DFT results

## ordered Zr0.75Hf0.25O2 [Amm2]
DFT-PBEsol results
ρ_calc: 7.285 g/cm³
average distance from each atom to its closest neighbor: 2.071 Å
unit-cell edge length a: 3.579 Å
b-axis lattice constant: 7.155 Å
lattice parameter c: 10.33 Å
⟨d_NN⟩ (Hf site, 4-fold coordination): 2.062 Å

## B2 CoAl
DFT-PBE results
ρ_calc: 6.118 g/cm³
average distance from each atom to its closest neighbor: 2.474 Å
unit-cell edge length a: 2.857 Å
⟨d_NN⟩ (Al site, 8-fold coordination): 2.474 Å
experiment: density = 6.04 g/cm³ (cubic, theoretical density), a = 2.86 Å

## Cd4SeTe3 [Cc]
DFT-PBEsol results
ρ_calc: 5.792 g/cm³
average distance from each atom to its closest neighbor: 2.727 Å
unit-cell edge length a: 9.027 Å
b-axis lattice constant: 15.66 Å
lattice parameter c: 8.664 Å
cell angle beta (conventional cell): 121.4 degrees

## VO2 [Pnma]
DFT-PBE results
ρ_calc: 2.859 g/cm³
average distance from each atom to its closest neighbor: 1.799 Å
unit-cell edge length a: 5.929 Å
b-axis lattice constant: 3.847 Å
lattice parameter c: 8.448 Å
shortest distance between vanadium and a neighbouring atom: 1.763 Å
experiment: VO2 (P21/c): density = 4.65 g/cm³ (specific gravity)

## B2AsSb [P3m1]
DFT-PBE results
ρ_calc: 5.641 g/cm³
average distance from each atom to its closest neighbor: 2.137 Å
unit-cell edge length a: 3.552 Å
lattice parameter c: 5.880 Å
⟨d_NN⟩ (B site, 4-fold coordination): 2.186 Å

## InB5N3P3 [P-6m2]
rev-vdW-DF2 results
ρ_calc: 2.977 g/cm³
average distance from each atom to its closest neighbor: 1.812 Å
unit-cell edge length a: 3.138 Å
lattice parameter c: 19.87 Å
⟨d_NN⟩ (In site, 3-fold coordination): 1.812 Å

## AuGaS2 [P3m1]
PBE+D3(BJ) results
ρ_calc: 6.454 g/cm³
average distance from each atom to its closest neighbor: 2.265 Å
unit-cell edge length a: 3.832 Å
lattice parameter c: 6.694 Å
⟨d_NN⟩ (Ga site, 4-fold coordination): 2.363 Å

## B11 TiAg
DFT-PBEsol results
ρ_calc: 7.799 g/cm³
average distance from each atom to its closest neighbor: 2.811 Å
unit-cell edge length a: 2.862 Å
lattice parameter c: 8.096 Å
⟨d_NN⟩ (Ag site, 12-fold coordination): 2.884 Å
experiment: a = 4.11 Å (tP4)

## CrCoAs [P4/nmm]
DFT (LDA) results
ρ_calc: 8.561 g/cm³
average distance from each atom to its closest neighbor: 2.335 Å
unit-cell edge length a: 3.513 Å
lattice parameter c: 5.841 Å
⟨d_NN⟩ (Cr site, 9-fold coordination): 2.553 Å

## ordered Mg0.75Zn0.25F2 [Imm2]
DFT-PBEsol results
ρ_calc: 3.623 g/cm³
average distance from each atom to its closest neighbor: 1.992 Å
unit-cell edge length a: 6.576 Å
b-axis lattice constant: 6.576 Å
lattice parameter c: 12.31 Å

## BaInAs [P63/mmc]
DFT-PBEsol results
ρ_calc: 5.912 g/cm³
average distance from each atom to its closest neighbor: 3.035 Å
unit-cell edge length a: 4.760 Å
lattice parameter c: 9.365 Å
⟨d_NN⟩ (In site, 3-fold coordination): 2.748 Å

## YMoSi [P4/nmm]
DFT-PBEsol results
ρ_calc: 6.250 g/cm³
average distance from each atom to its closest neighbor: 2.705 Å
unit-cell edge length a: 3.858 Å
lattice parameter c: 7.602 Å
⟨d_NN⟩ (Mo site, 4-fold coordination): 2.616 Å